Simulation summary

spinel TiS2, -0.75% biaxial strain in the (001) plane by MACE-MPA-0 (machine-learned potential) -> E(ε) − E(0) 0.427 meV per atom, half-trace of the in-plane stress tensor (compression negative) -0.468 GPa
GeZr2O6 (Immm), at 4 GPa by DFT (PBEsol) -> average volume per atom 10 A^3/atom
InScN2 (P3m1), on the lattice of InGaN2 by DFT-LDA -> electron effective mass m* 0.24 m0
Ca4Nb2O9 (P-3m1) by DFT (PBE) (remark: doubtful) -> hole effective mass (harmonic mean over directions) 1.779 m0
AgCuAl2 (Fm-3m) by SCAN -> N(E) within ~0.2 eV of EF 0.373 states/eV per atom, mean magnitude of the group velocity on the Fermi surface 9.244 10⁵ m/s
SnSi5C6 (P3m1), +2.4% biaxial strain in the (0001) plane by DFT (PBE) -> average volume per atom 12 A^3/atom
4H-SiC, +1% biaxial strain in the (10-10) plane by DFT (PBEsol) (remark: without LO-TO splitting) -> highest Γ-point phonon frequency 886 cm^-1; vs experimental value: unstrained SiC (3-layer polytype, F-43m): highest zone-centre phonon = 795 cm⁻¹ (Raman)
Hf3Nb2Cr3N8 (Pm) by HSE06 hybrid DFT -> magnetic moment per atom 0.4 μB/atom
YCu5 (P6/mmm), on the lattice of YZn5 by DFT (PBE) -> mean nearest-neighbour (NN) spacing 2.677 angstrom, average first-shell bond length around the Cu site 2.618 angstrom
Sr3Ni2O5 (Cm) by PBE+U -> magnetic moment per atom 0.4 μB/atom
Ba2YPaO6 (Fm-3m) by MACE-MPA-0 (machine-learned potential) -> G_VRH 59.77 GPa, E_Hill 153.3 GPa, elastic modulus C11 210.3 GPa, elastic modulus C12 71.29 GPa, elastic modulus C44 54.03 GPa, Hill-averaged Poisson ratio 0.283
ScBiO3 (R32) by DFT (PBE) -> average volume per atom 14 A^3/atom; vs experimental value: ScBiO3 (C2): volume = 13.73 Å³/atom (diffraction)
Nb3P (I-42m) by PET-OMat-S (machine-learned potential) -> G_VRH 68.34 GPa, E_Hill 183.2 GPa, elastic modulus C11 249.1 GPa, elastic modulus C12 172.4 GPa, elastic modulus C13 142.7 GPa, elastic modulus C33 311.7 GPa
ZnSnO2 (Pm), -0.75% biaxial strain in the (001) plane by DFT (PBE) -> average volume per atom 16 A^3/atom
ordered NaCl0.8Br0.2 (R-3m), -2.25% biaxial strain in the (0001) plane by optB88-vdW -> half-trace of the in-plane stress tensor (compression negative) -1.164 GPa
SnReSe4 (P3m1) by DFT (PBE) -> N(E) within ~0.2 eV of EF 0.494 states/eV per atom, spin polarisation near the Fermi level 56.80 %, largest atomic spin magnetic moment 1.036 μB
Al2InGaO6 (R3) by SevenNet-l3i5 (machine-learned potential) -> lowest q = 0 optical phonon frequency ν_opt (minus sign if imaginary) 159.8 cm^-1
CoPtAl2 (P3m1) by EAM (force field) (remark: doubtful: it relaxed to a cell whose proportions differ from the given one's by over 8%) -> lowest q = 0 optical phonon frequency ν_opt (minus sign if imaginary) 20.75 cm^-1
GaSe, sheet, +1.5% uniaxial strain along a shortest lattice vector, other dimensions held by DFT (PBEsol) -> lowest q = 0 optical phonon frequency ν_opt (minus sign if imaginary) 53.21 cm^-1
Ca2ZrRuO6 (P4/mmm) by DFT (PBEsol) -> average volume per atom 13 A^3/atom
Sn3SiC4 (P-43m) by PET-OMAD-S (machine-learned potential) -> estimated Vickers hardness (empirical correlation) 13.29 GPa, aggregate compressional wave velocity VP 6.505 km/s, speed of sound (shear waves, polycrystal) 3.749 km/s, elastic-constant Debye temperature TD 510.3 K
TiTaCN (P4/mmm), on the lattice of TiHfCN by DFT (PBE) -> mean nearest-neighbour (NN) spacing 2.217 angstrom, mean distance between the tantalum site and the 6 closest atoms 2.228 angstrom
ordered WSe1.5Te0.5 (Pmn21) by DFT-LDA -> calculated minimum vertical band gap 0.848 eV
rutile GeO2, at 2.5 GPa by SevenNet-l3i5 (machine-learned potential) -> average volume per atom 10 A^3/atom; vs experimental value: GeO2 (P42/mnm) at ambient pressure: volume = 9.20 Å³/atom (diffraction)
TiO (P63/mmc) by DFT-LDA -> heat of formation -2.9 eV/atom; vs experimental value: TiO (phase not stated): formation enthalpy = -519.7 kJ/mol (298 K)
ordered Sn0.3Ge0.7 (R3m), +1.5% biaxial strain in the (0001) plane by r²SCAN+rVV10 -> N(E) within ~0.2 eV of EF 0.096 states/eV per atom
ZrVSi2 (P21/m) by PET-MAD-S 1.6 (machine-learned potential) -> G_VRH 99.35 GPa, E_Hill 244.3 GPa
ThB2C (R-3m) by r2SCAN meta-GGA -> N(E) within ~0.4 eV of EF 0.228 states/eV per atom
Ga2AlP2Sb (I-4m2) by PET-MAD-S 1.6 (machine-learned potential) (remark: without LO-TO splitting) -> highest Γ-point phonon frequency 413 cm^-1
InGa5As3Bi3 (P3m1) by DFT-LDA -> average volume per atom 27 A^3/atom
CrHfCN (R3m) by MS2 (remark: not the ground state) -> N(E) within ~0.2 eV of EF 0.273 states/eV per atom, mean magnitude of the group velocity on the Fermi surface 4.288 10⁵ m/s, spin polarisation near the Fermi level 51.83 %, largest atomic spin magnetic moment 2.619 μB
Mn3PtNi2Sb3 (P3m1), -3% biaxial strain in the (0001) plane by DFT (PBE) -> magnetic moment per atom 1.3 μB/atom